First-principles data

At the LDA level, C₃Ge₃Si₄Sn₂ [P3m1, trigonal] (pressure: 1 GPa) shows a DOS within ~0.4 eV of E_F of 0.268 states/eV per atom.
At the GGA-PBEsol level, BaBiH₈La [C2, monoclinic] shows a mean distance between the H site and its first-shell neighbors of 2.569 Å.
At the PET-MAD-S 1.6 (machine-learned potential) level, Ca₃F₈Pb [Cmmm, orthorhombic] shows a lowest ω_opt(Γ) (< 0 if imaginary) of 78.04 cm^-1.
At the GGA-PBEsol level, MgMn [Pm-3m] (remark: not the ground state) shows a magnetization M of 1.71 μ_B/atom.
At the WC level, HfN₂W [P3̄m1, trigonal] shows a DOS within ~0.2 eV of E_F of 0.211 states/eV per atom and a Fermi-surface average of v_F of 4.372 10⁵ m/s.
Experimentally, C (Fd-3m) has a volume of 5.67 Å³/atom (323 K, diffraction). According to SevenNet-l3i5 (machine-learned potential), C [Ia-3] has a cell volume per atom of 5.6 Å^3/atom.
Experimentally, GeSb4Te7 (amorphous) has an optical gap of 0.5 eV (film, optical transmission). At the HSE06@PBE level, hexagonal GeSb₄Te₇ ((0001) biaxial strain, ε = +1%) (remark: doubtful: the step to a band edge, which was taken from another method's bands, may not hold here) shows a calculated band gap E_g of 0.23 eV.
At the RPBE level, Ru₃SiSnY [P6̄m2, hexagonal] shows a magnetization M of 0.11 μ_B/atom.
At the GGA-PBEsol level, hcp Cu [P6₃/mmc, hexagonal] ((112̄0) biaxial strain, ε = +2.4%) (remark: doubtful) shows an energy relative to the unstrained structure of 10.01 meV/atom.
According to PET-OMAD-S+D3(BJ) (machine-learned potential), GaIn₃SSe₃ [P3m1, trigonal] has a K_0 of 37 GPa.
According to r²SCAN, Ti3Ni3Ga2B [Amm2] has a DOS within ~0.2 eV of E_F of 0.710 states/eV per atom.
According to GGA-PBE, ordered Zr₀.₅Ti₀.₅O₂ [Cmmm, orthorhombic] has a cell volume per atom of 11.9 Å^3/atom.
At the PET-OMAD-S (machine-learned potential) level, Ir₂NiPtSi₄ [Pm, monoclinic] shows a cell volume per atom of 13.9 Å^3/atom.
According to LDA, WMo2 [P-3m1] has a calculated band gap E_g of 0.00 eV.
According to GGA-PBEsol, In₂MgS₆Ti [R3, rhombohedral] (constrained to the MgBi₂TiS₆ lattice) (remark: without LO-TO splitting) has a highest optical phonon frequency at Γ of 301 cm^-1.
At the PET-OMat-S (machine-learned potential) level, CoFeNiPd [Pmmm, orthorhombic] shows a G_H of 82.90 GPa and a Young's modulus (Voigt–Reuss–Hill average) of 215.5 GPa.
According to r²SCAN, CMoW [Pnc2, orthorhombic] (ε_[100] = +2%, uniaxial) has a DOS within ~0.4 eV of E_F of 0.499 states/eV per atom, an energy relative to the unstrained structure of 5.830 meV/atom and a σ (uniaxial, tension positive) of 7.714 GPa.
Measurements on SrF2 (Fm-3m) find a volume of 16.26 Å³/atom (diffraction). At the SevenNet-l3i5 (machine-learned potential) level, cubic SrF2 [Fm-3m] shows a cell volume per atom of 16.8 Å^3/atom.
According to GGA-PBEsol, PtSnTe₄ [P3m1, trigonal] (remark: doubtful: it includes the strain energy of another functional's geometry) has a formation energy of -0.28 eV/atom.
At the LDA level, ordered PtS₀.₅Se₁.₅ [Cm, monoclinic] ((100) biaxial strain, ε = +0.8%) shows a calculated band gap E_g of 0.00 eV.
At the GGA-PBEsol level, Mn₅Pd [P3̄m1, trigonal] shows a formation energy of 0.04 eV/atom.
According to r²SCAN, Al₂InN₄Y [Cm, monoclinic] has an average electron effective mass of 0.24 mₑ.
According to GGA-PBE, AlCr₄CuS₈ [F4̄3m, cubic] has a magnetization M of 0.86 μ_B/atom.
According to PBEsol+U, HfO₈TiZr₂ [I4̄2m, tetragonal] ((001) biaxial strain, ε = +0.75%) has an energy relative to the unstrained structure of 1.918 meV/atom and a mean in-plane stress σ_∥ (positive = tensile) of 3.698 GPa.